{"formula": "Bi2Te2Se", "sg": "P21/m", "experiment": "Bi2Te2Se (R-3m): formation enthalpy = -102 kJ/mol, or -0.211 eV per atom (at 298 K, by electromotive force measurements)", "xc": "DFT (LDA)", "remark": "doubtful: it includes the strain energy of another functional's geometry", "E_form [eV atom⁻¹]": -0.14}